Calculated properties

With GGA-PBEsol, we obtain for cesium rubidium rhodium oxide (Cs2RbRhO6) (Fm-3m, no. 225) ((001) biaxial strain, ε = -1%) an average volume per atom of 18.3 Å3/atom.
Calculations on C6H5IN2 (P-1) with r2SCAN+D3(BJ) yield a calculated VBM–CBM gap of 1.44 eV.
With HSE06@PBE, we obtain for HfWO5 (C2/m) a calculated direct gap E_g,dir of 3.994 eV.
Calculations on fcc Fe with r²SCAN (remark: doubtful: the cells may be in different spin or electronic states, so their differences needn't come from the stated change) yield a min. Fe–1NN distance of 2.579 Å.
Calculations on Sc3SbO3 (C2/m, no. 12) with SevenNet-l3i5 (machine-learned potential) yield an E_form of -2.71 eV per atom.
Calculations on manganese tin sulfide (MnSnS4) (P2/m, no. 10) (spins antiparallel between neighbouring (100) planes) with r2SCAN+rVV10 yield a maximum spin magnetic moment on a single atom of 3.236 Bohr magnetons and an energy relative to the FM-initialized state of 3.35 meV per Mn atom.
With r²SCAN, we obtain for zirconium iron germanide (ZrFe2Ge) (Fm-3m, no. 225) a calculated direct gap E_g,dir of 0.569 eV.
With r²SCAN, we obtain for ZrSiS (P4/nmm, no. 129) ((110) biaxial strain, ε = -3%) a unit cell dimension a of 3.528 Å, a unit cell dimension c of 7.863 Å, a density of 5.142 g/cm^3, an average nearest-neighbor distance ⟨d_NN⟩ of 2.533 Å, a min. Si–1NN distance of 2.439 Å and a maximum first-shell Si–neighbour separation r_max of 2.770 Å. In experiments on unstrained ZrSiS (tetragonal layered, P4/nmm), a = 3.544, c = 8.055 Å (powder XRD). In experiments on unstrained ZrSiS (tetragonal, P4/nmm), the density is 4.91 g/cm³ (directly measured density).
With SevenNet-l3i5 (machine-learned potential), we obtain for intermetallic Ni2AgCu3Al2 (R3m, no. 160) a lowest ω_opt(Γ) (< 0 if imaginary) of 72.81 cm^-1.
Calculations on Sr5Cd (P4/mmm) with r²SCAN yield a density of 3.149 g/cm^3, an average nearest-neighbor distance ⟨d_NN⟩ of 3.855 Å, a unit cell dimension a of 4.188 Å, a unit cell dimension c of 16.55 Å and an avg. NN distance at the Cd site (8 neighbors) of 3.522 Å.
With GGA-PBEsol, we obtain for scandium copper germanide (Sc2Cu6Ge) (C2/m, no. 12) (+1.5% [100] uniaxial strain) an average volume per atom of 14.2 Å3/atom.
With r2SCAN+rVV10, we obtain for Pd6SbTe2 (I4mm, no. 107) a DOS within ~0.2 eV of E_F of 0.507 states/eV per atom.
Calculations on intermetallic Zr4RuNi (P4/mmm, no. 123) with PET-OMat-S (machine-learned potential) yield an E_form of -0.34 eV per atom.
Calculations on tungsten telluride (W4Te3) (R-3m, no. 166) with rev-vdW-DF2 yield a DOS within ~0.4 eV of E_F of 0.754 states/eV per atom.
Calculations on HfOSe (P4/nmm, no. 129) ((110) biaxial strain, ε = -0.75%) with MACE-MPA-0 (machine-learned potential) yield a strain energy of 1.733 meV/atom and a mean in-plane stress σ_∥ (positive = tensile) of -2.592 GPa.
With r²SCAN, we obtain for magnesium copper aluminum telluride (MgCuAlTe3) (Cm, no. 8) (remark: doubtful) a hole effective mass m_h* harmonically averaged over directions of 0.389 mₑ.
Calculations on Mo2Br7Cl (Cm) with rVV10 yield an average volume per atom of 27.1 Å3/atom.
With PET-MAD-S 1.6+D3(BJ) (machine-learned potential), we obtain for CaAt2 (P-3m1, no. 164) a Hill shear modulus of 7.56 GPa, a modulus of elasticity (Hill average) of 19.20 GPa, an elastic stiffness coefficient c11 of 24.80 GPa, an elastic stiffness coefficient c12 of 7.48 GPa, an elastic stiffness coefficient c13 of 9.03 GPa and an elastic stiffness coefficient c33 of 23.87 GPa.
Calculations on YGeTaO6 (P312, no. 149) with SevenNet-l3i5 (machine-learned potential) yield a lowest ω_opt(Γ) (< 0 if imaginary) of 84.91 cm^-1.
Calculations on Zn3Sb2 (R-3c) with GGA-PBEsol yield an average volume per atom of 21.4 Å3/atom.
Calculations on lutetium indium nitride (Lu6In2N) (Fm-3m, no. 225) with PET-OMat-S (machine-learned potential) yield an isotropic aggregate V_P of 3.537 km/s, a transverse wave speed c_T in a polycrystalline solid of 2.093 km/s and a Θ_D (elastic) of 240.9 K.
Calculations on intermetallic ZrPt7 (I4/mmm, no. 139) with MACE-MPA-0 (machine-learned potential) yield an E_form of -0.52 eV per atom.
With AM05, we obtain for ZnAgAsO4 (I-4, no. 82) an average volume per atom of 14.9 Å3/atom.
With SevenNet-0 (machine-learned potential), we obtain for Zn2GeVP4 (I-4, no. 82) an average volume per atom of 20.5 Å3/atom.